First-principles data

Experiment gives unstrained LiNbO3 (R3c) a smallest direct gap of 4.3 eV (single crystal, 298 K, direct transition). According to HSE06@PBE, paraelectric LiNbO3 (R-3c) (-4.5% biaxial strain in the (0001) plane) has a calculated smallest direct gap of 4.686 eV. Experimentally, unstrained CdAs2 (I4122) has a = 7.954, c = 4.678 Å. Experimentally, unstrained CdAs2 (tetragonal, I4122) has a density of 5.64 g/cm³. At the DFT (PBEsol) level, CdAs2 (I4_122) (+1% biaxial strain parallel to (001)) shows a lattice constant a of 8.023 Å, a lattice constant c of 4.625 Å, a density of 5.851 g/cm³, a mean distance to the nearest neighbour of 2.533 Å, a shortest distance from Cd to its first shell of neighbours of 2.694 Å and a longest distance from Cd to its first shell of neighbours of 2.694 Å. At the DFT (PBE) level, Zr2Te3 (R-3) shows a calculated band gap of 0.00 eV. According to PW91, KNaNiF4 (I4mm) (+2% [110] uniaxial strain, lateral dimensions fixed) has a magnetic moment of 0.29 μB per atom. At the r2SCAN meta-GGA level, MgCdSTe (P3m1) (+3% biaxial strain parallel to (0001)) (remark: without LO-TO splitting) shows a highest zone-center phonon of 342 cm⁻¹. According to SevenNet-l3i5 (machine-learned potential), Ni8GeSi3 (Imm2) (under 4 GPa) has a volume of 11.0 Å³ per atom. According to DFT (PBE), Ge4S3Se5 (C2) (+1% biaxial strain parallel to (001)) has a longest distance from Ge to its first shell of neighbours of 2.401 Å and a strain normal to the (001) plane of -0.239 %. According to DFT (PBEsol), Al4P3As (Amm2) has a volume of 21.0 Å³ per atom.